Formula	Symmetry	Functional	Volume per atom [Å³ per atom]	measured
monoclinic RbY$_{3}$Ag$_{2}$Te$_{6}$	C2/m	r²SCAN+rVV10	35	-
Fr2LiYbBr6	Fm-3m	r²SCAN+rVV10	33	-
rhombohedral La$_{4}$Rh$_{3}$	R$\bar{3}$m	r²SCAN	26	La4Rh3 (I-43d): volume 25.70 Å³/atom (diffraction)
triclinic Ba$_{7}$Rh$_{2}$Ag$_{2}$	P$\bar{1}$	r²SCAN	39	-
monoclinic K$_{2}$Cu$_{2}$HfSe$_{4}$	C2/m	r²SCAN	23	-
trigonal RbLiPtCl$_{6}$	P312	r²SCAN+rVV10	28	-
monoclinic La$_{10}$Ge$_{3}$Se$_{7}$	C2/m	r²SCAN+rVV10	29	-
monoclinic CaBi$_{2}$RuO$_{6}$	C2	r²SCAN	14	-
triclinic Na$_{8}$Ti$_{5}$O$_{14}$	P$\bar{1}$	r²SCAN	12	-
La2RhP	Amm2	r²SCAN	24	-
monoclinic SrEu(OH)$_{2}$I$_{2}$	Cm	r²SCAN	24	-
monoclinic Ge$_{3}$SbTe$_{6}$	P2$_{1}$/m	r²SCAN+rVV10	30	-